Computed values

- copper indium scandium oxide Cu2InScO4 (P-3m1), on the lattice of Cu2InAlO4: GGA-PBE GH 35.53 GPa, Hill-averaged Young's modulus 100.4 GPa, single-crystal elastic constant C11 249.1 GPa, single-crystal elastic constant C12 119.3 GPa, single-crystal elastic constant C13 150.0 GPa
- titanium tantalum aluminum carbide Ti3Ta3Al2C4 (P3m1), +1% biaxial strain in the (10-10) plane: GGA-PBEsol atomic volume 12.9 A^3/atom
- hafnium zirconium titanium oxide HfZrTi2O8 (Pmmm), +2% biaxial strain in the (001) plane, other dimensions held: GGA-PBE CBM effective mass 1.06 m₀
- scandium tantalum indium carbide ScTaInC (P3m1), P3m1 order with 33% unlike pairs: GGA-PBEsol ρ_calc 8.988 g cm⁻³, average distance from each atom to its closest neighbor 2.410 angstrom, a-axis length 3.204 angstrom, lattice parameter c 29.32 angstrom
- vanadium tin selenide VSnSe4 (P2/m): rVV10 a-axis length 5.870 angstrom, cell length b 3.622 angstrom, lattice parameter c 6.828 angstrom, ρ_calc 5.560 g cm⁻³, average distance from each atom to its closest neighbor 2.582 angstrom, angle β between the conventional lattice vectors a and c 92.59 deg
- AlSe (aluminium monoselenide), two-dimensional (2D) nanosheet: r2SCAN+SOC harmonic average of the effective mass of holes over crystal directions 2.874 m₀
- hcp copper (P6_3/mmc): DFT-LDA (remark: without LO-TO splitting) ω_max(Γ) 274 cm^-1
- α-germanium(II) telluride (R3m), -0.5% biaxial strain in the (11-20) plane: GGA-PBEsol (remark: without LO-TO splitting) ω_max(Γ) 121 cm^-1; vs lab value: unstrained GeTe (R3m): highest zone-centre phonon = 123 cm⁻¹ (Raman)
- PbCd4Se5 (C2/m): r2SCAN meta-GGA harmonic average of the effective mass of holes over crystal directions 0.409 m₀
- platinum cobalt silicide PtCoSi2 (Pmn2_1): PET-OMat-S (machine-learned potential) lowest q = 0 optical phonon frequency ν_opt (minus sign if imaginary) 83.29 cm^-1
- alpha-elemental tin (Fd-3m): LAK atomic volume 38.1 A^3/atom; vs lab value: volume = 34.19 Å³/atom (diffraction)
- ordered Cs0.5Li0.5Te (P6_3/mmc), at 1.5 GPa: rSCAN computed electronic band gap 0.00 eV